Computed values

compound & symmetry & observed & theory & result \\
\hline
CuCo2AlO4 & C2/m & - & PET-OMAD-S (machine-learned potential) & shear modulus (Hill average) 79.95 GPa; Young's modulus (Hill average) 210.2 GPa; Poisson's ratio (Hill average) 0.314; longitudinal speed of sound in a polycrystal 7.148 km/s; transverse speed of sound in a polycrystal 3.720 km/s; elastic Debye temperature 579.4 K \\
MnFe$_{4}$Co$_{2}$Ni$_{3}$ & P4mm & - & PET-OMat-S (machine-learned potential) & shear modulus (Hill average) 76.38 GPa; Young's modulus (Hill average) 194.9 GPa; elastic constant C11 282.9 GPa; elastic constant C12 17.99 GPa; elastic constant C13 121.5 GPa; elastic constant C33 227.7 GPa \\
HfMoN$_{2}$ & P3m1 & - & MACE-MPA-0 (machine-learned potential) & shear modulus (Hill average) 120.2 GPa; Young's modulus (Hill average) 314.5 GPa; elastic constant C11 396.4 GPa; elastic constant C12 163.2 GPa; elastic constant C13 214.3 GPa; elastic constant C33 528.3 GPa \\
cubic FeS$_{2}$ & - & shear modulus = 125.7 GPa (pyrite, 298 K, Voigt-Reuss-Hill average), Young's modulus = 299.9 GPa (pyrite), C11 = 385.4 GPa (pyrite, single crystal, 301 K), C12 = 31 GPa (pyrite, single crystal, 298 K), C44 = 109.4 GPa (single crystal, 300 K), Poisson's ratio = 0.16 (pyrite) & PET-MAD-S 1.6 (machine-learned potential) & shear modulus (Hill average) 123.9 GPa; Young's modulus (Hill average) 293.6 GPa; elastic constant C11 362.9 GPa; elastic constant C12 51.87 GPa; elastic constant C44 106.3 GPa; Poisson's ratio (Hill average) 0.185 \\
BaCa7Zn4S12 & Pm & - & PET-OMat-S (machine-learned potential) & shear modulus (Hill average) 24.51 GPa; Young's modulus (Hill average) 62.95 GPa \\
ScBP$_{2}$ & C2/m & - & PET-MAD-S 1.6 (machine-learned potential) & shear modulus (Hill average) 67.50 GPa; Young's modulus (Hill average) 166.6 GPa; Poisson's ratio (Hill average) 0.234; longitudinal speed of sound in a polycrystal 7.664 km/s; transverse speed of sound in a polycrystal 4.518 km/s; elastic Debye temperature 607.4 K \\
AlCN$_{2}$ & P6$_{3}$/mmc & - & PET-OMAD-S (machine-learned potential) & shear modulus (Hill average) 131.2 GPa; Young's modulus (Hill average) 320.8 GPa; elastic constant C11 266.2 GPa; elastic constant C12 105.5 GPa; elastic constant C13 92.96 GPa; elastic constant C33 777.4 GPa \\
Cd2SSe & R3m & - & PBE+D3(BJ) & shear modulus (Hill average) 14.76 GPa; Young's modulus (Hill average) 40.60 GPa; elastic constant C11 79.21 GPa; elastic constant C12 43.94 GPa; elastic constant C13 39.39 GPa \\